orthorhombic MgLi2Cl4 [Cmmm] | r2SCAN | mass per unit volume 2.19 g/cc | signed distance to the hull of all other phases (positive above) -1 meV/atom | cohesion energy 3.55 eV/atom
BiPoI [P-3m1] | r2SCAN+rVV10 | E_f -0.35 eV/atom
orthorhombic Pt2MgSr2 [Immm] | PBEsol | square-wire resistivity ρ (w = 8 nm, T = 300 K) 20.0 μΩ·cm
Rb2NaBiF6 [Fm-3m] | r2SCAN+rVV10 | volume 17.7 Å^3/atom [experimental value: volume 18.24 Å³/atom (diffraction)]
Rb2K2CdP2 [R-3m] | r2SCAN+rVV10 | E_f -0.45 eV/atom
orthorhombic KN2O5F [Amm2] | r2SCAN | E_f -0.79 eV/atom
tetragonal CuYbSb2 [P4/nmm] | r2SCAN | net magnetization 0.00 μ_B/atom
cubic Be3Cu [Pm-3n] | the learned potential PET-MAD, at its own relaxed structure and not DFT's | volume V after geometry optimisation with a machine-learned force field 9.01 Å^3/atom | MLFF-predicted E_form after MLFF relaxation 0.039 eV/atom | MLIP energy above competing phases (MLIP-relaxed structures) 145 meV/atom
Ag2W2O7 [P-1] | r2SCAN | theoretical Kane energy parameter of the lowest vertical band-to-band transition 0.00 eV
cubic Ca3SbN [Pm-3m] | r2SCAN | volume 22.8 Å^3/atom [experimental value: volume 22.87 Å³/atom (diffraction)]
hexagonal Al3Ga2AuMg3 [P-62m] | r2SCAN | spectral bandwidth of optical hyperbolicity 0.00 eV | C*ab 3 | color coordinate L* 85 | CIELAB red–green component 3 | color coordinate b* 0.00 | smallest eigenvalue of the plasma frequency tensor 5.77 eV
rhombohedral CdBrF [R-3m] | r2SCAN+D4 | net magnetization 0.00 μ_B/atom
rhombohedral CuBiLi2I6 [R3] | r2SCAN+D4 | net magnetization 0.00 μ_B/atom
tetragonal Hg5Cu7Rb10Te20 [P-4m2] | r2SCAN | net magnetization 0.00 μ_B/atom
PtGa4 [Im-3m] | r2SCAN | mass per unit volume 8.03 g/cc | density of states at the Fermi level 0.431 per eV per atom
tetragonal SnGa3Ba [I4mm] | r2SCAN | bulk resistivity at room temperature 20.4 μΩ·cm
orthorhombic Al2O3 [Cmc2_1] | HSE06 | E_f -3.08 eV/atom [experimental value: Al2O3 (phase not stated): formation enthalpy -1676 kJ/mol (298.15 K)]
orthorhombic NiCa3N [Cmcm] | r2SCAN | volume 21.0 Å^3/atom
tetragonal Be4PtRh2 [I4/mmm] | r2SCAN+rVV10 | volume 10.3 Å^3/atom
orthorhombic LiBF4 [C222_1] | r2SCAN | volume 12.9 Å^3/atom [experimental value: LiBF4 (P3121): volume 12.67 Å³/atom (200 K, diffraction)]
orthorhombic Cu2HoLiCl6 [Pmn2_1] | r2SCAN (remark: without LO-TO splitting) | highest optical phonon frequency at Γ 409 1/cm
tetragonal NbOCl3 [P-42_1m] | r2SCAN+D4 (remark: without LO-TO splitting) | highest optical phonon frequency at Γ 662 1/cm
trigonal Li3ScB2O6 [P-3] | r2SCAN | mass per unit volume 2.68 g/cc | cohesion energy 5.95 eV/atom
BiAsTe2Se [R3m] | r2SCAN+rVV10 | E_f -0.16 eV/atom